Q: What does HISS give for an atomically thin sheet of CoCl3 (P-31m) (4 ML)?
A: The calculated smallest valence-to-conduction band gap at the same k-point is 4.004 eV.

Q: What does HSE06 give for a CdSnZn2Te4(100) slab (I-4) (16.3 Å thick layer)?
A: The calculated smallest valence-to-conduction band gap at the same k-point is 1.471 eV.

Q: What does PBEsol give for a CsAlSe2(001) slab (C2/c) (11.1 Å thick layer)?
A: The calculated smallest valence-to-conduction band gap at the same k-point is 2.492 eV.

Q: What does HSE06 give for the (010) surface of Pb2SeTe (C2/m) (17.8 Å film)?
A: The calculated smallest valence-to-conduction band gap at the same k-point is 1.250 eV.
Experiment gives bulk PbSe0.5Te0.5 (alloy, Fm-3m) a band gap of 0.3 eV (300 K, optical gap).

Q: What does r2SCAN+rVV10 give for Na4UO5 (I4/m)?
A: The calculated smallest valence-to-conduction band gap at the same k-point is 2.438 eV.

Q: What does HSE06 give for the (11-20) surface of Ca2NCl (P63/mmc) (7.2 Å film)?
A: The calculated smallest valence-to-conduction band gap at the same k-point is 2.148 eV.

Q: What does HSE06 give for the (0001) surface of Mg3Bi2 (R-3c) (17.2 Å film)?
A: The calculated smallest valence-to-conduction band gap at the same k-point is 0.743 eV.

Q: What does GW (G0W0 from r2SCAN) give for a Tl4InBr5(100) slab (I4/m) (5.2 Å thick layer)?
A: The calculated smallest valence-to-conduction band gap at the same k-point is 4.949 eV.